B2 ZrCo (Pm-3m): theory against experiment

### Poisson's ratio
| source | value | notes |
|---|---|---|
| r2SCAN | 0.28 | calculated |
| experiment | 0.338 | polycrystal, ultrasonic |

### Debye temperature
| source | value | notes |
|---|---|---|
| r2SCAN | 390 K | calculated |
| experiment | 347 K | polycrystal, from elastic constants, from ultrasonic elastic moduli at 3 K |

### Lattice constant a
| source | value | notes |
|---|---|---|
| BLYP | 3.234 Å | calculated |
| B3LYP | 3.26 Å | calculated |
| HSE06 | 3.242 Å | calculated |
| r2SCAN | 3.209 Å | calculated |
| r2SCAN+D4 | 3.203 Å | calculated |
| PBE+D3 | 3.156 Å | calculated |
| PBEsol | 3.137 Å | calculated |
| RPBE | 3.224 Å | calculated |
| PBE0 | 3.243 Å | calculated |
| PBE | 3.195 Å | calculated |
| r2SCAN0 | 3.253 Å | calculated |
| r2SCAN+D3 | 3.191 Å | calculated |
| LDA | 3.105 Å | calculated |
| rVV10 | 3.211 Å | calculated |
| experiment | 3.196 Å | X-ray diffraction |
| experiment | 3.181 Å | diffraction |
| experiment | 3.197 Å | B2 |

### Shear modulus
| source | value | notes |
|---|---|---|
| r2SCAN | 67 GPa | calculated |
| PBEsol | 37 GPa | calculated |
| experiment | 49.2 GPa | polycrystal, 296 K, ultrasonic |

### Bulk modulus
| source | value | notes |
|---|---|---|
| PBEsol | 133 GPa | calculated |
| r2SCAN | 133 GPa | calculated |
| experiment | 140 GPa | polycrystal, 296 K, ultrasonic |

### Volume
| source | value | notes |
|---|---|---|
| HSE06 | 17.04 Å³/atom | calculated |
| vdW-DF3-opt2 | 15.74 Å³/atom | calculated |
| rVV10 | 16.56 Å³/atom | calculated |
| r2SCAN | 16.53 Å³/atom | calculated |
| r2SCAN+rVV10 | 16.36 Å³/atom | calculated |
| PBE | 16.3 Å³/atom | calculated |
| the RPA on the volume (on r2SCAN's orbitals) | 16.29 Å³/atom | calculated |
| PBEsol | 15.43 Å³/atom | calculated |
| RPBE | 16.76 Å³/atom | calculated |
| revPBE+D3 | 15.52 Å³/atom | calculated |
| MACE-MPA-0 (a learned potential that was trained on PBE), at its own relaxed structure and not DFT's | 16.28 Å³/atom | calculated |
| PBE0 | 17.06 Å³/atom | calculated |
| revPBE | 16.63 Å³/atom | calculated |
| LDA | 14.97 Å³/atom | calculated |
| experiment | 16.29 Å³/atom | diffraction |
| experiment | 16.09 Å³/atom | diffraction |

### Young's modulus
| source | value | notes |
|---|---|---|
| PBEsol | 101 GPa | calculated |
| r2SCAN | 173 GPa | calculated |
| experiment | 132 GPa | polycrystal, 296 K, ultrasonic |

### Formation energy
| source | value | notes |
|---|---|---|
| PBE0 | -0.461 eV/atom | calculated |
| BEEF-vdW | -0.311 eV/atom | calculated |
| r2SCAN | -0.318 eV/atom | calculated |
| PBE | -0.307 eV/atom | calculated |
| PET-OMATPES (a learned potential that was trained on r2SCAN), at its own relaxed structure and not DFT's | -0.34 eV/atom | calculated |
| r2SCAN+D4 | -0.306 eV/atom | calculated |
| revPBE | -0.303 eV/atom | calculated |
| HSE06 | -0.448 eV/atom | calculated |
| r2SCANh | -0.391 eV/atom | calculated |
| B3LYP | -0.444 eV/atom | calculated |
| PBEsol | -0.297 eV/atom | calculated |
| BLYP | -0.348 eV/atom | calculated |
| LDA | -0.324 eV/atom | calculated |
| PET-OMat (a learned potential that was trained on PBE), at its own relaxed structure and not DFT's | -0.309 eV/atom | calculated |
| experiment | -71.6 kJ/mol, or -0.371 eV/atom | formation enthalpy, 298 K, direct synthesis calorimetry |

### Density
| source | value | notes |
|---|---|---|
| PBEsol | 8.08 g/cm³ | calculated |
| r2SCAN | 7.54 g/cm³ | calculated |
| PBE | 7.648 g/cm³ | calculated |
| experiment | 7.7 g/cm³ | - |